Calculated properties

| formula | space group | method | remark | formation energy [eV atom⁻¹] | experimental value |
|---|---|---|---|---|---|
| V2ZrBaO8 | P-3m1 | GGA-PBEsol | - | -2.92 | - |
| LiIrBiAsO6 | R3 | MACE-MPA-0 (machine-learned potential) | - | -1.31 | - |
| BaNa4Sb2 | R-3m | PBEsol+D3(BJ) | - | -0.63 | - |
| Ca2RbCsAs2 | P4mm | GGA-PBEsol | - | -0.86 | - |
| GaLi2 | Cmcm | SevenNet-0 (machine-learned potential) | - | -0.30 | formation enthalpy -73.8 kJ/mol, or -0.255 eV per atom (by direct reaction calorimetry) |
| Rh8CoNi | P2/m | HSE | doubtful | -0.07 | - |
| CoBa3O6 | C2/m | HSE | - | -1.74 | - |
| V2NbTaO10 | Amm2 | N12 | doubtful: it includes the strain energy of another functional's geometry | -2.38 | - |
| AlLaSe2 | P21/m | GGA-PBEsol | - | -1.35 | - |
| Al4AuAg3 | P4/mmm | HSE | doubtful: it includes the strain energy of another functional's geometry | -0.05 | - |
| ordered RhSn1.5Ge0.5 | Fmm2 | GGA-PBEsol | - | -0.41 | - |
| RuTeF | P3m1 | r2SCAN+rVV10 | - | -0.65 | - |